DFT results

hybrid DFT (HSE06) run on InBiCa2S5 in Cmc21, no. 36, at 6 GPa finished: lattice parameter a = 3.866 Å, unit cell dimension b = 16.75 Å, unit-cell parameter c = 11.87 Å, crystal density = 4.877 g/cm3, mean NN distance = 2.593 Å, distance from sulfur to the closest atom in its first coordination shell = 2.362 Å
DFT (r2SCAN) run on TiMo3 in Fm-3m, +3% biaxial strain in the (111) plane finished: lattice parameter a = 6.361 Å, crystal density = 8.685 g/cm3, mean NN distance = 2.643 Å, distance from titanium to the closest atom in its first coordination shell = 2.643 Å, longest Ti bond length in the first coordination shell = 2.790 Å, relative change in the (111) interplanar spacing = -3.065 %
DFT (r2SCAN) run on CaZn in Cmcm finished: lattice parameter a = 4.211 Å, unit cell dimension b = 11.17 Å, unit-cell parameter c = 4.454 Å, crystal density = 3.343 g/cm3, mean NN distance = 2.855 Å, distance from calcium to the closest atom in its first coordination shell = 3.112 Å [measured: a = 4.202, b = 11.61, c = 4.442 Å (quoted from ICSD entry 58944, on the paper's own axes), density = 3.23 g/cm³ (CrB type, X-ray density, X-ray diffraction)]
hybrid DFT (HSE06) run on arsenopyrite-type iridium pernitride, ε_biax = -0.75% in the (100) plane finished: lattice parameter a = 4.825 Å, unit cell dimension b = 4.849 Å, unit-cell parameter c = 4.821 Å, crystal density = 13.61 g/cm3, mean NN distance = 1.613 Å, distance from iridium to the closest atom in its first coordination shell = 2.021 Å